DFT results

With mBJ, we obtain for pyrophanite (MnTiO3) [R-3] a magnetic moment of 0.00 μB/atom.
Calculations on a sheet of CoNiBr4 with PBEsol (remark: doubtful) yield a magnetic moment of 0.81 μB/atom.
Calculations on LiFeP2O7 [P21] (under uniaxial strain of -3% in the [001] direction) with PBE (remark: not the ground state) yield a magnetic moment of 0.45 μB/atom.
With LDA, we obtain for Cr5Te8 [P-3m1] (at p = 0.5 GPa) a magnetic moment of 1.06 μB/atom. In experiments on CrTe1.6 (alloy, C2/m) at ambient pressure, the saturation moment per atom is 0.9231 μB (saturation magnetization).
With LDA, we obtain for FeSe [P63/mmc] (+1.5% uniaxial strain along [1-100], other dimensions held) a magnetic moment of 0.84 μB/atom.
Calculations on HfNb2VO8 [Cmmm] with r²SCAN yield a magnetic moment of 0.25 μB/atom.
With r²SCAN, we obtain for an atomically thin sheet of CoNiO4 a magnetic moment of 0.17 μB/atom.
Calculations on FeRhSi [Pnma] with PBE yield a magnetic moment of 0.79 μB/atom.
With HSE06, we obtain for GaFe3O6 [R3] a magnetic moment of 0.50 μB/atom.
With LDA+SOC, we obtain for GdRu2Ge2 [I4/mmm] a magnetic moment of 1.39 μB/atom. In the lab, it shows a saturation moment per atom of 1.4 μB (in a saturating field, 2 K, vibrating-sample magnetometry).
With PBE0, we obtain for HgMnSeTe [P3m1] a magnetic moment of 1.25 μB/atom.
Calculations on GdY [R-3m] with WC (remark: not the ground state) yield a magnetic moment of 3.64 μB/atom.
Calculations on Co2CuAl3 [C2/m] (biaxially strained by -3.6% in the (001) plane, cell otherwise fixed) with PBEsol yield a magnetic moment of 0.14 μB/atom.
With PBEsol, we obtain for Sr2MgReO6 [Fm-3m] a magnetic moment of 0.09 μB/atom.
Calculations on MoCo2Al [Fm-3m] with r²SCAN yield a magnetic moment of 0.74 μB/atom.
Calculations on Gd2CuO4 [I4/mmm] with r²SCAN+D3(BJ) yield a magnetic moment of 2.01 μB/atom.
Calculations on Fe2PCl [P3m1] (fixed Co2PCl cell) with PBEsol yield a magnetic moment of 0.99 μB/atom.
Calculations on Sr2FeNbO6 [P4/mmm] with PBE+rVV10L yield a magnetic moment of 0.37 μB/atom.
With PBEsol, we obtain for rosiaite-type NiSb2O6 [P-31m] a magnetic moment of 0.22 μB/atom.
With LDA, we obtain for TiAl3O6 [R3] (+2.25% biaxial strain in the (0001) plane, other dimensions held) a magnetic moment of 0.10 μB/atom.
With PBE+U, we obtain for layered perovskite K2NiF4 (+4.5% shear deformation between [100] and [001]) a magnetic moment of 0.00 μB/atom.
With PBE, we obtain for an atomically thin sheet of FeCoO4 (in-plane strain: +1%, biaxial) a magnetic moment of 0.50 μB/atom.
With PBEsol, we obtain for RuNi2Ga [Fm-3m] (at 4 GPa) a magnetic moment of 0.27 μB/atom.
With WC, we obtain for infinite-layer CaCoO2 [P4/mmm] a magnetic moment of 0.50 μB/atom.